Cu2O [Ima2, #46] by r2SCAN+U+rVV10 => formation energy -0.55 eV per atom [experiment: Cu2O (cuprite, Pn-3m): formation enthalpy = -168.6 kJ/mol (298 K)]
β-UO6S(101) slab [P21/c, #14] by r2SCAN => valence band maximum below the vacuum level 8.48 eV
scheelite-type VLuO4 by PBEsol => volume per atom 11.2 Å3/atom [experiment: VLuO4 (I41/amd): volume = 12.80 Å³/atom (298 K, diffraction)]
In6HgCu6SrO14 [R-3, #148] by PBEsol => B_0 122 GPa
NaSbO2 [Ccc2, #37] by r2SCAN => volume per atom 17.8 Å3/atom
Sn3Ir(311) slab [Cmce, #64] by r2SCAN => E_vac − E_F 4.25 eV
guanajuatite (Bi2Se3) by r2SCAN+rVV10 => ρ 7.23 g/cm³, energy above the convex hull of competing phases 11 meV per atom, cohesion energy 3.07 eV per atom [experiment: Bi2Se3 (R-3m): density = 7500 kg/m³, cohesive energy = 2.62 eV per atom (heats of formation)]
MoNb4Si3 [I4/mcm, #140] by r2SCAN => formation energy -0.67 eV per atom
Ca3Sr2C3P2(010) slab [Pnma, #62] by r2SCAN (remark: on (010), N next to Ca and Sr, H to P) => r2SCAN energy of NH3 fragments coadsorbed on neighboring sites -1.14 eV
Ra(NO3)2 [P-1] by HSE06 => computed energy band gap 5.00 eV
FeWSi [Pnma, #62] by r2SCAN => largest atomic magnetic moment 2.08 μ_B, magnetization 0.00 T, magnitude of the spin polarisation P at the Fermi energy 0.00 %, energetic preference for ferromagnetism over the lowest-lying alternative ordering -45 meV per magnetic atom
TaTiZrLiC2S2 [R3m, #160] by r2SCAN => ρ 6.34 g/cm³, energy above the convex hull of competing phases 55 meV per atom, cohesion energy 6.40 eV per atom, N(E_F) 0.18 per eV per atom
Hf3Ge [I-4, #82] by r2SCAN => B_0 126 GPa
Co3CuGa4 [R3] by r2SCAN+rVV10 => largest atomic magnetic moment 0.95 μ_B, magnetization 0.29 T, magnitude of the spin polarisation P at the Fermi energy 45 %, energetic preference for ferromagnetism over the lowest-lying alternative ordering 11 meV per magnetic atom
Pb6S5 [C2/m, #12] by HSE06 with spin-orbit coupling => computed energy band gap 0.00 eV
ReNiAsO7 [P-3, #147] by r2SCAN+U+rVV10 => computed direct gap E_g^dir 3.66 eV, computed E_g (with SOC) 3.49 eV
ZnFe5B2 [I4/mcm, #140] by r2SCAN => shear modulus G 107 GPa, Young modulus 269 GPa
Sr6NaO6F [R-3, #148] by PBEsol => B_0 79 GPa
CsRuIr2As3 [F222], (001) surface, slab: large by BEEF-vdW, on RPBE's structures (remark: relaxed again to a volume 8% larger than its try's) => adsorption energy ΔE_ads of CO calculated with the BEEF-vdW functional -0.32 eV
MoPt2-type Pt2V by r2SCAN => B_0 240 GPa
Au9Ag4 [Fm-3m, #225] by r2SCAN => volume per atom 17.9 Å3/atom
InVO4 [P-1], (001) surface by r2SCAN+rVV10 => E_surf 0.80 J m⁻²
ordered Hf0.25Ti0.75O2(01-1) slab [P-1, #2] by r2SCAN+rVV10 => E_surf 1.11 J m⁻²
Y5Ag2Sb2 [Cmce] by r2SCAN+rVV10 (remark: the magnetic order is undecided) => net magnetization 0.24 Bohr magnetons per atom
Hg2ZrScB3 [P-3m1, #164] by r2SCAN => net magnetization 0.00 Bohr magnetons per atom
half-Heusler PtLuSb [F-43m, #216] by HSE06 => computed energy band gap 0.42 eV
Ru2Ca2BaO7(110) slab [P42/mnm, #136] by r2SCAN+rVV10 => E_surf 1.27 J m⁻²
Sc2SrO4 [Cmcm, #63], Mg-for-Sc substitution by derived from HSE06, and from the study of a defect (r2SCAN, against HSE06's band edges, with one trapped carrier's self-interaction removed) => energy separation between the dopant's acceptor level and the closer band edge 1.26 eV
Sn3Sc2Cl12 [Pm, #6], In-for-Sn substitution by r2SCAN+rVV10, against HSE06's band edges => donor ionisation energy (E_C − E_D) 1.70 eV, E_A − E_V 2.09 eV, deepest defect level measured from the nearest band edge 1.70 eV
RhRuY2(211) slab [Fm-3m, #225] by r2SCAN => E_vac − E_F 3.22 eV
V3Mn3O8 [P2/c, #13] by r2SCAN => B_0 173 GPa
Ho14Si4As13 [P-3m1, #164], compare: mixture by PBEsol (remark: 4f levels left out) => PBEsol equilibrium volume 22.54 Å3/atom, energy of formation ΔE_f (GGA-PBEsol) -1.344 eV per atom